Calculated properties

Calculations on AgTlSnClF5 in P1 with optB88-vdW yield a volume of 19.9 Å³/atom.
With PBEsol+D3(BJ), we obtain for ordered In0.5Al0.5P in P3m1 (+1.5% biaxial strain parallel to (0001)) a computed smallest direct gap of 1.522 eV. Measurements on In0.5Al0.5P (alloy, F-43m) find a smallest direct gap of 2.69 eV (film, 5 K).
Calculations on Re6AlGe in Pm-3 with r2SCAN+rVV10 yield a formation energy of 0.25 eV/atom.
Calculations on ZnTe (zinc telluride) in R3m with PET-OMat-S+D3(BJ) (machine-learned potential) yield a volume of 28.2 Å³/atom. When ZnTe (F-43m) is measured, the volume is 28.22 Å³/atom (diffraction).
With HSE06, we obtain for beta-strontium cyanamide a computed band gap of 4.43 eV.
With r2SCAN, we obtain for In2AlP3 in P-3m1 (-1% biaxial strain parallel to (0001)) a lattice constant a of 3.744 Å, a lattice constant c of 9.364 Å, a density of 5.106 g/cm³, a mean distance to the nearest neighbour of 2.632 Å, a shortest distance from Al to its first shell of neighbours of 2.556 Å and a longest distance from Al to its first shell of neighbours of 2.556 Å.
With r2SCAN, we obtain for ZrTiGe in P-62m a volume of 18.1 Å³/atom.
With HSE06, we obtain for A15 trichromium silicide (-3.6% biaxial strain parallel to (001)) a volume of 10.4 Å³/atom. Experiment gives unstrained Cr3Si (Pm-3n) a volume of 11.81 Å³/atom (diffraction).
Calculations on Ga3As2Sb in P3m1 with LDA yield a volume of 24.1 Å³/atom.
Calculations on Ba2NiZn in R3m with PET-OMat-S (machine-learned potential) (remark: without LO-TO splitting) yield a highest zone-center phonon of 143 cm-1.
With r2SCAN+D3(BJ), we obtain for RbK3SeSO6 in P3m1 a volume of 18.9 Å³/atom.
Calculations on ZnIn2HfO6 in R3 (on the lattice of ZnIn2GeO6) with r2SCAN yield a computed smallest direct gap of 3.366 eV.
With r2SCAN, we obtain for NaIrTe2 in P-3m1 a formation energy of -0.60 eV/atom.
Calculations on Hf2Ti2Al3 in P6/mmm with HSE06 yield a formation energy of -0.45 eV/atom.
Calculations on ScAlO3 (scandium aluminate) in R3c with HSE06 yield a computed smallest direct gap of 6.801 eV.
Calculations on Te2Se in R3m (+1.2% biaxial strain in the (0001) plane) with GW (G₀W₀@HSE06) yield a computed band gap of 0.65 eV.